DFT results

Calculations on WO3 (Pbcn) with DFT (PBEsol) yield a mean atomic volume of 13.7 Å³/atom. In the lab, WO3 (P21/c) shows a volume of 13.24 Å³/atom (diffraction).
Calculations on BiInO6SbY (R3, #146) (P = 2 GPa) with PET-OMat-S (machine-learned potential) yield a mean atomic volume of 15.4 Å³/atom.
Calculations on SSeTe2Zr2 (P3m1, #156) with rVV10 yield a mean atomic volume of 28.0 Å³/atom.
Calculations on F4LaLu3S4 (Imm2, #44) with DFT (PBEsol) yield a mean atomic volume of 16.5 Å³/atom.